The (100) surface of In2AlSb3 (I-4m2) (4.5 Å film) was studied in HSE06 hybrid DFT, where its ionisation energy equals 5.26 eV. Within PBE+U, a (100)-oriented surface of Ti₃Mg₂O₈ (C2/m) (9.7 Å thick film) is found to have an ionisation energy of 6.02 eV. Within HSE06@PBE, the (110) surface of LiGaS2 (I-42d) (6.0 Å film) is found to have an ionisation energy of 6.93 eV. A (101)-oriented surface of ThCr2Si2-type Zn₂BaP₂ (7.6 Å thick film) was studied in optB88-vdW, where its ionisation energy equals 4.86 eV. Experiment gives Zn2BaP2 (I4/mmm) an ionisation energy of 4.9 eV (powder, photoelectron yield spectroscopy).